DFT (r2SCAN) run on ordered Sc0.5Al0.5N in R-3m, +3% (0001) biaxial strain, out-of-plane dimension fixed finished: calculated lowest direct bandgap = 2.138 eV
PET-OMAD-S (machine-learned potential) run on Ga3Al2BAs6 in P3m1, (0001)-plane biaxial strain: +0.8% finished: lowest zone-centre optic mode frequency (negative when imaginary) = 38.88 1/cm
hybrid DFT (HSE06) run on Sr2Li2HfSe5 in C2/m, -1.5% biaxial strain in the (001) plane finished: lattice parameter a = 13.55 Å, b-axis lattice constant = 3.993 Å, unit-cell edge length c = 10.24 Å, mass per unit volume = 5.260 g/cm3, mean nearest-neighbour (NN) spacing = 2.650 Å, minimum distance from Sr to its nearest neighbors = 3.058 Å
mTASK run on Al4P2AsSb in Pmm2, at p = 1 GPa finished: calculated energy band gap = 1.37 eV
r2SCAN+rVV10 run on Sn2As2Te5 in P-3m1, +2% biaxial strain in the (0001) plane, other dimensions held finished: lowest zone-centre optic mode frequency (negative when imaginary) = -58.80 1/cm
N12 run on LuZr3Al8 in P3m1 finished: density of states N(E) averaged over approximately E_F ± 0.4 eV = 0.429 states/eV per atom
hybrid DFT (HSE06) run on Pd2CuSn4 in R-3m finished: volume = 20.8 A^3/atom
HISS run on rocksalt ScN finished: volume = 11.2 A^3/atom; vs expt.: volume 10.94 Å³/atom (diffraction)
DFT (r2SCAN) run on scrutinyite-type SnO2 finished: volume = 11.9 A^3/atom; vs expt.: SnO2 (P42/mnm): volume 11.92 Å³/atom (diffraction)
r2SCAN+rVV10 run on Ti2PbO2 in I4/mmm finished: magnetization M = 0.28 Bohr magnetons per atom
DFT-PBEsol run on B2NAs in P-4m2, at 2.5 GPa (remark: without LO-TO splitting) finished: ω_max(Γ) = 843 1/cm
hybrid DFT (HSE06) run on Cu6TaVTe8 in P-4m2 finished: calculated lowest direct bandgap = 1.621 eV, direction-averaged hole mass m_h (harmonic mean) = 0.422 m_0
MACE-MPA-0 (machine-learned potential) run on MoGeAs in P3_212 finished: polycrystalline shear modulus in the Voigt-Reuss-Hill approximation = 52.29 GPa, Young's modulus E in the Hill approximation = 140.2 GPa, second-order elastic constant C11 = 235.6 GPa, second-order elastic constant C12 = 87.29 GPa, second-order elastic constant C13 = 109.2 GPa, second-order elastic constant C33 = 232.8 GPa
PET-OMAD-S (machine-learned potential) run on Zr4CuRh in P4/mmm finished: max. Γ phonon freq. (computed cell) = 220.4 1/cm
DFT-PBEsol run on BaNb2O6 in C2/m finished: CBM effective mass = 1.03 m_0
PET-OMat-S (machine-learned potential) run on Mg2AgInSe4 in I-42m finished: E_form = -0.83 eV atom⁻¹
DFT (r2SCAN) run on BiTaO4 in Cmc2_1 finished: E_form = -2.41 eV atom⁻¹
OFR2 run on SrPbFeTaO6 in F-43m (remark: not the ground state) finished: magnetization M = 0.50 Bohr magnetons per atom
hybrid DFT (HSE06) run on Mg2CdPt3Zn2 in Immm finished: K_0 = 125 GPa
DFT-PBEsol run on B2PAs in P-4m2, at p = 4 GPa finished: lowest zone-centre optic mode frequency (negative when imaginary) = 244.0 1/cm
DFT (LDA) run on AgCuF6 in R-3 finished: E_form = -1.28 eV atom⁻¹
DFT-PBEsol run on Zr2TiVN4 in I4/mmm (remark: not the ground state) finished: E_form = -1.62 eV atom⁻¹
TASK run on BaSrS2O8 in P-3m1 (remark: doubtful) finished: direction-averaged hole mass m_h (harmonic mean) = 3.351 m_0
hybrid DFT (HSE06) run on HgMn3STe3 in Amm2 (remark: not the ground state) finished: volume = 30.9 A^3/atom